crystal  symmetry  system  functional  remark  result  measured
K2Na2OI2  I4/mmm, #139  -  DFT (PBEsol)  -  shear modulus (Hill average) 7.97 GPa; Young's modulus (Hill average) 20.78 GPa; elastic constant C11 33.80 GPa; elastic constant C12 2.67 GPa; elastic constant C13 11.66 GPa  -
WMoNi3Al7  P312, #149  -  EAM (force field)  doubtful: it relaxed to a cell whose proportions differ from the given one's by over 8%  shear modulus (Hill average) 33.27 GPa; Young's modulus (Hill average) 88.34 GPa; elastic constant C11 149.6 GPa; elastic constant C12 84.65 GPa; elastic constant C13 47.14 GPa; elastic constant C33 124.2 GPa  -
LaYGa2O6  P4/mmm, #123  -  SevenNet-0 (machine-learned potential)  -  shear modulus (Hill average) 78.30 GPa; Young's modulus (Hill average) 205.1 GPa; elastic constant C11 286.6 GPa; elastic constant C12 129.9 GPa; elastic constant C13 122.6 GPa; elastic constant C33 294.8 GPa  -
B2 ScAg  -  -  PET-OMAD-S (machine-learned potential)  -  shear modulus (Hill average) 32.17 GPa; Young's modulus (Hill average) 85.75 GPa; elastic constant C11 107.4 GPa; elastic constant C12 74.55 GPa; elastic constant C44 50.31 GPa; Poisson's ratio (Hill average) 0.333  -
Hf6C5N  C2/m, #12  -  PET-OMat-S (machine-learned potential)  -  shear modulus (Hill average) 177.7 GPa; Young's modulus (Hill average) 427.6 GPa  -
Sr2Hg4TlIn  R-3m  -  MACE-MPA-0 (machine-learned potential)  -  shear modulus (Hill average) 8.61 GPa; Young's modulus (Hill average) 23.50 GPa; elastic constant C11 44.41 GPa; elastic constant C12 22.78 GPa; elastic constant C13 19.25 GPa; elastic constant C33 47.58 GPa  -
InAl4AsSb4  R3m, #160  -  MACE-MPA-0 (machine-learned potential)  -  shear modulus (Hill average) 22.76 GPa; Young's modulus (Hill average) 59.30 GPa; elastic constant C11 83.93 GPa; elastic constant C12 33.25 GPa; elastic constant C13 30.59 GPa; elastic constant C33 94.15 GPa  -
nickel monoxide (NiO)  Fm-3m, #225  -  rigid-ion Morse (force field)  not the ground state  shear modulus (Hill average) 116.8 GPa; Young's modulus (Hill average) 292.0 GPa; elastic constant C11 350.3 GPa; elastic constant C12 117.0 GPa; elastic constant C44 116.9 GPa; Poisson's ratio (Hill average) 0.250  shear modulus 90.8 GPa (at 298 K, from the elastic constants), Young's modulus 231.9 GPa (single crystal, 298 K), C11 344.6 GPa (bunsenite, single crystal, 298 K), C12 125 GPa (NaCl-type, 296 K), C44 109.5 GPa (single crystal, 300 K, smoothed values from one set of single-crystal measurements), Poisson's ratio 0.28 (single crystal, 298 K)
ScLuSi2O7  C2, #5  -  SevenNet-0 (machine-learned potential)  -  shear modulus (Hill average) 65.27 GPa; Young's modulus (Hill average) 170.8 GPa; Poisson's ratio (Hill average) 0.308; longitudinal speed of sound in a polycrystal 7.017 km/s; transverse speed of sound in a polycrystal 3.693 km/s; elastic Debye temperature 533.4 K  -
ZrMoN2  R-3m, #166  -  PET-OMAD-S (machine-learned potential)  -  shear modulus (Hill average) 83.36 GPa; Young's modulus (Hill average) 227.7 GPa; elastic constant C11 386.9 GPa; elastic constant C12 265.0 GPa; elastic constant C13 207.6 GPa; elastic constant C33 405.3 GPa  -
Sc2GaAlO6  R3, #146  -  SevenNet-0 (machine-learned potential)  -  shear modulus (Hill average) 83.58 GPa; Young's modulus (Hill average) 219.7 GPa; elastic constant C11 326.3 GPa; elastic constant C12 158.1 GPa; elastic constant C13 127.5 GPa; elastic constant C33 302.1 GPa  -
rock-salt scandium mononitride  -  -  DFT (r2SCAN)  -  shear modulus (Hill average) 168.8 GPa; Young's modulus (Hill average) 401.2 GPa; elastic constant C11 422.4 GPa; elastic constant C12 110.7 GPa; elastic constant C44 178.0 GPa  -
Al4PAs2Sb  Cm, #8  -  PET-OMat-S (machine-learned potential)  -  shear modulus (Hill average) 36.99 GPa; Young's modulus (Hill average) 93.11 GPa  -
ScSi3  Pm-3m, #221  in the unit cell of ScGa3  optB86b-vdW  -  shear modulus (Hill average) 28.80 GPa; Young's modulus (Hill average) 75.23 GPa; elastic constant C11 90.40 GPa; elastic constant C12 51.74 GPa; elastic constant C44 37.63 GPa; Poisson's ratio (Hill average) 0.306  -
K2ClBr  P4/mmm, #123  -  DFT (PBE)  -  shear modulus (Hill average) 7.36 GPa; Young's modulus (Hill average) 19.30 GPa; elastic constant C11 43.23 GPa; elastic constant C12 3.79 GPa; elastic constant C13 4.15 GPa  -
AuCu2AsS4  P-42m, #111  -  PET-OMat-S (machine-learned potential)  -  shear modulus (Hill average) 19.40 GPa; Young's modulus (Hill average) 53.29 GPa; elastic constant C11 87.77 GPa; elastic constant C12 63.99 GPa; elastic constant C13 61.20 GPa; elastic constant C33 83.76 GPa  -